DFT results

At the DFT-LDA level, hexagonal BP [P6$_{3}$/mmc] shows a volume per atom of 15 A^3/atom. In experiments on BP (F-43m), the volume is 11.68 Å³/atom (diffraction).
According to DFT (PBE), tetragonal MnNiAl$_{2}$ [P4/mmm] has a volume per atom of 13 A^3/atom.
At the r2SCAN+rVV10 level, open-framework Si (Si24) (-1.5% biaxial strain in the (100) plane) shows a volume per atom of 21 A^3/atom. Measurements on unstrained Si (Fd-3m) find a volume of 20.02 Å³/atom (300 K, diffraction).
According to DFT (PBE), L12 MnNi3 [Pm-3m] has a volume per atom of 11 A^3/atom. In experiments on it, the volume is 11.60 Å³/atom (diffraction).
At the DFT (PBE) level, cubic Ti$_{2}$C (-1.5% biaxial strain in the (001) plane) shows a volume per atom of 13 A^3/atom.
At the DFT (PBEsol) level, tetragonal ordered Hf$_{0.5}$Zr$_{0.5}$SiO$_{4}$ [I$\bar{4}$m2] shows a volume per atom of 11 A^3/atom.
According to DFT (PBE), tetragonal VTa$_{2}$MoSi$_{8}$ [P4/mmm] has a volume per atom of 14 A^3/atom.
According to MACE-MPA-0 (machine-learned potential), orthorhombic CoPtGeSi [Pmn2$_{1}$] has a volume per atom of 14 A^3/atom.
At the DFT (r2SCAN) level, orthorhombic Sn$_{2}$CSi$_{5}$ [Cmm2] (-2% uniaxial strain along [100]) shows a volume per atom of 20 A^3/atom.
According to PBE+U, monoclinic Sr$_{3}$LaVO$_{6}$ [C2/c] has a volume per atom of 15 A^3/atom.
At the DFT (PBE) level, Al [Fm-3m] shows a volume per atom of 16 A^3/atom. Experimentally, it has a volume of 16.41 Å³/atom (diffraction).
According to DFT (PBEsol), tetragonal LiSnH$_{3}$ [P4mm] has a volume per atom of 18 A^3/atom.
At the PET-MAD-S 1.6 (machine-learned potential) level, tetragonal ZrO$_{2}$ shows a volume per atom of 11 A^3/atom. In the lab, it shows a volume of 11.16 Å³/atom (diffraction).
According to DFT (PBEsol), cubic BaZrPt$_{4}$ [F$\bar{4}$3m] has a volume per atom of 19 A^3/atom.
At the DFT-LDA level, trigonal ordered CuGaS$_{0.5}$Se$_{1.5}$ [P3m1] shows a volume per atom of 20 A^3/atom.
According to DFT (PBE), MnFeTe2 [P-3m1] has a volume per atom of 20 A^3/atom.
According to PET-OMat-S (machine-learned potential), orthorhombic TiNbSi$_{2}$ [Pmm2] has a volume per atom of 15 A^3/atom.
At the DFT (PBEsol) level, HfS₆TiZr [No. 156] shows a volume per atom of 17 A^3/atom.
At the PET-MAD-S 1.6 (machine-learned potential) level, rhombohedral HfSiO$_{4}$ [R$\bar{3}$m] (+1.5% biaxial strain in the (0001) plane) shows a volume per atom of 23 A^3/atom. Measurements on unstrained HfSiO4 (I41/amd) find a volume of 10.73 Å³/atom (diffraction).
At the DFT (PBE) level, trigonal SrCeO$_{3}$ [P3m1] shows a volume per atom of 16 A^3/atom.
At the DFT (PBE) level, orthorhombic V$_{2}$S$_{5}$ [Pmmn] shows a volume per atom of 28 A^3/atom.
According to DFT (PBEsol), rhombohedral YbPbSe$_{2}$ [R$\bar{3}$m] has a volume per atom of 27 A^3/atom.
According to AM05, tetragonal ScP$_{2}$S$_{4}$I [P4/mmm] (at 6 GPa) has a volume per atom of 22 A^3/atom.
At the MACE-MPA-0 (machine-learned potential) level, 3C-SiC (+2.4% uniaxial strain along [110]) shows a volume per atom of 11 A^3/atom. As measured, unstrained SiC (F-43m) has a volume of 10.35 Å³/atom (diffraction).
At the vdW-DF-cx level, GeSi3O8 [Pmmm] (+1.6% biaxial strain in the (001) plane) shows a volume per atom of 9 A^3/atom.
According to SevenNet-0 (machine-learned potential), InAlB2N4 [P3m1] has a volume per atom of 9 A^3/atom.
At the DFT (r2SCAN) level, monoclinic Co$_{2}$PtNiGe$_{8}$ [C2/m] (+0.8% biaxial strain in the (001) plane) shows a volume per atom of 16 A^3/atom.
At the PET-OMat-S+D3(BJ) (machine-learned potential) level, monoclinic Al$_{4}$B$_{3}$P$_{7}$ [Cm] shows a volume per atom of 16 A^3/atom.
At the DFT (PBEsol) level, Cr4ZnSnC2 [P-6m2] shows a volume per atom of 12 A^3/atom.
At the CHGNet 0.3.0 (machine-learned potential) level, half-Heusler MgNiBi (at 2 GPa) shows a volume per atom of 20 A^3/atom.
At the r2SCAN+D4 level, rhombohedral Sb$_{2}$Te$_{3}$ [R$\bar{3}$m] shows a volume per atom of 33 A^3/atom. As measured, it has a volume of 31.24 Å³/atom (diffraction).
At the PET-OMAD-S (machine-learned potential) level, monoclinic Pb$_{6}$SSe$_{2}$Te$_{3}$ [C2/m] (+3.6% biaxial strain in the (001) plane) shows a volume per atom of 31 A^3/atom.